| Compound | Symmetry | Case | expt. | Functional | Remark | Result |
|---|---|---|---|---|---|---|
| CuGeSr2 | R3m | - | - | r2SCAN | doubtful: differences from other cells or methods may come from unequal k-meshes, smearings or other settings | B_0 22 GPa |
| C7Mo3Si4 | R3m | P = 2.5 GPa | - | PBEsol | doubtful: the average over energy may be far from the value at the Fermi level itself, and can even change the other way | density of states N(E) averaged over approximately E_F ± 0.4 eV 0.354 states/eV per atom |
| Pt2S3Se3Ti | P3m1 | - | - | HSE06+D3 | - | mean atomic volume 20.7 A^3/atom |
| ilmenite-type LiNbO3 | R-3 | +2.25% strain along the [1-100] axis, no transverse cell relaxation | - | HSE06 | doubtful | m_h* (harmonic average over directions) 1.759 m_0 |
| In3Ga3Sb2As4 | P3m1 | - | - | PET-MAD-S 1.6 (machine-learned potential) | - | G_H 27.28 GPa; Young's modulus (Voigt–Reuss–Hill average) 69.74 GPa; elastic stiffness c11 87.38 GPa; elastic stiffness c12 35.32 GPa; elastic stiffness c13 27.88 GPa; elastic stiffness c33 117.0 GPa |
| Au2InSc3 | P4/mmm | - | - | r2SCAN | - | formation energy per atom -0.77 eV atom⁻¹ |
| Ni2RuSi5Ti2 | P4mm | - | - | r2SCAN | - | mean atomic volume 12.7 A^3/atom |
| CaGaSn | P63/mmc | - | - | PBEsol | - | density of states N(E) averaged over approximately E_F ± 0.4 eV 0.182 states/eV per atom |
| C7H7Cl2CuN7 | P-1 | P = 3 GPa | - | rVV10 | - | net magnetic moment μ 0.04 μB per atom |
| IrP | Pnma | - | - | LAK | doubtful: it includes the strain energy of another functional's geometry | formation energy per atom -0.40 eV atom⁻¹ |
| C8H18N4O6 | P21/c | P = 2 GPa | - | HSE06+D3(BJ) | - | calculated E_g 5.06 eV |
| CdMg4S6Sn | P2/m | in the Mg4CdZnS6 lattice | - | HSE06 | - | average electron effective mass 0.31 m_0 |
| HfO3Zn | Amm2 | - | - | r2SCAN | - | formation energy per atom -2.52 eV atom⁻¹ |
| Al2C2CrTa3 | P3m1 | - | - | HSEsol | - | density of states N(E) averaged over approximately E_F ± 0.2 eV 0.274 states/eV per atom |
| hexagonal Al4C4Si | - | (0001)-plane biaxial strain: -3%, cell clamped out of plane | unstrained Al4C4Si (hexagonal wurtzite-type Al4C4Si, P63mc): band gap = 2.5 eV (phase modulated spectroscopic ellipsometry) | r2SCAN-L | - | calculated E_g 1.25 eV |
| Ru3PtGa4 | R-3m | - | - | SevenNet-l3i5 (machine-learned potential) | - | lowest q = 0 optical phonon frequency ν_opt (minus sign if imaginary) 68.09 cm-1 |